crystal & symmetry & system & theory & result & measured \\
\hline
ordered Zr$_{0.5}$Ti$_{0.5}$As & P$\bar{6}$m2 & Sn replacing As (next to 6 Zr), 1-in-16 replacement & PBEsol & lattice constant a 3.709 Å; lattice constant c 12.46 Å; mean distance from the doped site to its 6 nearest neighbours 2.857 Å; change in volume per atom 1.306 % & - \\
ZrN & - & thin film exposing the (10$\bar{1}$0) face, ca. 8 Å thick, outermost nitrogen exchanged for carbon & PBEsol & mean distance to the nearest neighbour 2.252 Å; height between the outermost atoms 6.939 Å; distance from a replaced site to the nearest atom of the rest of the film 2.202 Å & - \\
In$_2$Ga$_4$N$_3$As$_3$ & P3m1 & neutral Ga vacancy (site 4 of 4), 36-atom host supercell & PBE & density of states within about 0.4 eV of the Fermi level 0.239 states/eV per atom & - \\
NbC & - & (001) film, about 11 Å thick & PBEsol & work function 3.77 eV & - \\
Ti$_5$Al$_2$C$_3$ MAX phase & - & In replacing Al, with 16.7% indium & LDA & lattice constant a 3.031 Å; lattice constant c 48.00 Å; mean distance from the doped site to its 12 nearest neighbours 2.965 Å; change in volume per atom 1.065 % & - \\
TaSiC$_2$ & P3m1 & Bi replacing Si, 1-in-9 replacement & PET-MAD-S 1.6 (machine-learned potential) & substitution energy 3.70 eV & - \\
RuAl & R$\bar{3}$m & - & MACE-MPA-0 (machine-learned potential) & volume 13.6 Å³ per atom & RuAl (Pm-3m): volume 13.39 Å³/atom (diffraction) \\
(11$\bar{2}$0) EuGe2-type SrGe$_2$ surface & - & 10.3 Å thick & PET-OMat-S (machine-learned potential) & surface energy 0.64 J/m² & - \\
(110) zinc blende HgSe surface & F$\bar{4}$3m & 10.9 Å thick & WC & electron affinity 4.76 eV & - \\
InGa3Sb4 & P-43m & - & r²SCAN & lattice constant a 6.240 Å & - \\
orthorhombic Ag$_2$SO$_4$ & Fddd & - & SevenNet-l3i5 (machine-learned potential) & volume 14.5 Å³ per atom & volume 13.40 Å³/atom (diffraction) \\
(11$\bar{2}$0) wurtzite Si$_{0.5}$Ge$_{0.5}$ surface & P6$_3$mc & film thickness: 5.9 Å, termination: H & HSE06@PBE & electron affinity 2.60 eV & - \\